Simulation summary

At the PBE level, Li3Sb (space group Fm-3m) (+1.6% uniaxial strain along [110], other dimensions held) shows a hole conductivity effective mass (directional harmonic mean) of 0.274 mₑ. At the PBEsol level, NaNCO (space group R3m) (-1% biaxial strain in the (11-20) plane) shows a mean atomic volume of 14 Å³/atom. Experiment gives unstrained NaNCO (R3m) a volume of 13.93 Å³/atom (diffraction). At the MACE-MPA-0 (machine-learned potential) level, NiAs-type scandium monotelluride (+2.4% uniaxial strain along [0001]) shows a lowest zone-center optical phonon frequency (negative if imaginary) of 107.0 1/cm. According to PBEsol on HSE06 bands+SOC, BeS2Zn (space group #115) (remark: doubtful) has a 300 K ab-plane hole mobility μ_h of 86.62 cm2/V·s, a μ_h (∥ c, 300 K) of 90.44 cm2/V·s, a 300 K mobility of holes in the loading direction of 86.62 cm2/V·s and a 300 K mobility of holes averaged over directions perpendicular to the stress of 88.53 cm2/V·s. According to PBEsol, AuCuInSb (space group #156) has a computed band gap E_g of 0.0 eV. According to PBEsol, Cl3HLi4 (space group #221) (remark: doubtful: the cell and its end members may not have kept one structure) has an energy of mixing ΔE_mix (reference states: LiCl and LiH, both in space group Fm-3m) of 73.78 meV per atom. According to PBEsol, B2GaN2P (space group #119) (+3.6% biaxial strain in the (001) plane, other dimensions held) (remark: doubtful) has an average electron effective mass of 0.47 mₑ. At the PBE+D3 level, rock-salt CaSe (space group Fm-3m) (+1.2% biaxial strain in the (001) plane) shows a computed E_g^dir of 2.978 eV. In the lab, unstrained CaSe (NaCl type, Fm-3m) shows a smallest direct gap of 4.9 eV (single crystal, 2 K, direct gap at X point). According to PBEsol, HfPdSi (space group Pnma) has a VRH shear modulus G of 102.0 GPa, an isotropic Young's modulus in the Voigt–Reuss–Hill (VRH) scheme of 258.8 GPa, a Voigt-Reuss-Hill Poisson ratio ν_VRH of 0.268, a polycrystalline P-wave velocity of 5.408 km s⁻¹, an aggregate shear-wave velocity V_S of 3.044 km s⁻¹ and a θ_D^el of 402.4 K. According to SevenNet-l3i5 (machine-learned potential), HfPtSi (space group #216) (-1.5% biaxial strain in the (111) plane) has an elastic strain energy of 4.541 meV per atom and an average of the two in-plane principal stresses (tension taken as positive) of -2.557 GPa. According to PBEsol, germanium triphosphide (GeP3) (space group #166) has an electron-phonon resistivity at 300 K of 25 μΩ-cm. At the PBEsol level, Ag2GaIn (space group #123) (on the lattice of Ag2InSn) shows a bulk resistivity × MFP, basal plane of 8.267 10⁻¹⁶ Ω m² and a ρλ product along [001] of 9.558 10⁻¹⁶ Ω m². At the r²SCAN level, AgIrRuTi (space group #156) shows a mean atomic volume of 15 Å³/atom. According to WC, ZrTaCu2 (space group P-6m2) (remark: doubtful) has a ⟨v_F⟩ of 3.382 10⁵ m/s. According to PBEsol, WSiN2 (space group P3m1) (on the lattice of WAlN2) has an average DOS within approximately ±0.2 eV of the Fermi level of 0.102 states/eV per atom. At the PBEsol level, RhCuAl4 (space group I422) shows an incompressibility of 127 GPa. According to LDA, CMgNi3 (space group #221) (at 12 GPa) has a mean atomic volume of 10 Å³/atom. According to r2SCAN+rVV10, dibarium nitride (Ba2N) (space group #166) (at 1 GPa) has an average DOS within approximately ±0.2 eV of the Fermi level of 0.567 states/eV per atom and a ⟨v_F⟩ of 2.983 10⁵ m/s. According to r2SCAN+rVV10, rock-salt scandium nitride (space group #225) (at 6 GPa) has a mean atomic volume of 11 Å³/atom. Measurements on ScN (Fm-3m) at ambient pressure find a volume of 10.94 Å³/atom (diffraction). At the PBE+D3(BJ) level, Janus SnSSe (space group P3m1) (remark: without LO-TO splitting) shows a top zone-centre optical mode of 306 1/cm. According to LAK, A-lanthanum oxide (-1.2% uniaxial strain along [0001]) has a mean atomic volume of 17 Å³/atom. In experiments on unstrained La2O3 (Ia-3), the volume is 18.62 Å³/atom (diffraction). At the PBEsol level, cubic cadmium telluride (-1% biaxial strain in the (001) plane) shows a density ρ of 5.865 g cm⁻³, a mean distance to the closest neighbouring atom of 2.805 Å, a shortest Te–neighbor distance in the first coordination shell of 2.805 Å, a longest Te bond length in the first coordination shell of 2.805 Å and a strain along the (001) plane normal of 1.344 %. As measured, unstrained CdTe (zincblende, F-43m) has a density of 5.87 g/cm³. At the PBE level, γ-CuTi (at 3 GPa) shows a mean atomic volume of 14 Å³/atom. Experiment gives CuTi (P4/nmm) at ambient pressure a volume of 14.22 Å³/atom (diffraction). At the HSE06@PBE level, stishovite (silica) (space group #136) (-2% uniaxial strain along [110]) shows a computed E_g^dir of 7.713 eV. When unstrained SiO2 (P42/mnm) is measured, the optical gap is 8.75 eV (single crystal, 290 K, optical absorption threshold). According to PBEsol, TiP-type zirconium monoarsenide (at 8 GPa) has an average DOS within approximately ±0.2 eV of the Fermi level of 0.273 states/eV per atom. At the PBEsol level, GaAlPSb (space group P3m1) shows a mean atomic volume of 24 Å³/atom. At the PBE level, Cd2O6SnTi (space group #146) (remark: doubtful) shows a hole conductivity effective mass (directional harmonic mean) of 1.290 mₑ. At the PET-MAD-S 1.6 (machine-learned potential) level, Na3As-type lithium phosphide shows a mean atomic volume of 15 Å³/atom. As measured, it has a volume of 14.63 Å³/atom (167 K, diffraction). According to PBEsol, niccolite (nickel arsenide) (+0.75% uniaxial strain along [0001]) has a length of lattice vector a of 3.591 Å, a c of 4.979 Å, a density ρ of 7.983 g cm⁻³, a mean distance to the closest neighbouring atom of 2.418 Å, a shortest Ni–neighbor distance in the first coordination shell of 2.418 Å and a longest Ni bond length in the first coordination shell of 2.489 Å. Measurements on unstrained NiAs (NiAs type, P63/mmc) find a = 3.6, c = 5.01 Å. Measurements on unstrained NiAs (hexagonal, P63/mmc) find a density of 7.57 g/cm³. According to LDA, Heusler AlHfNi2 has a mean atomic volume of 13 Å³/atom. At the PBEsol level, CdHgSeTe (space group #25) shows a mean atomic volume of 31 Å³/atom. At the PET-OMAD-S (machine-learned potential) level, AlHSiSr (space group #156) shows a second-order elastic constant C44 of 43.54 GPa, a Voigt-Reuss-Hill Poisson ratio ν_VRH of 0.192, a polycrystalline P-wave velocity of 5.715 km s⁻¹, an aggregate shear-wave velocity V_S of 3.529 km s⁻¹ and a θ_D^el of 439.2 K.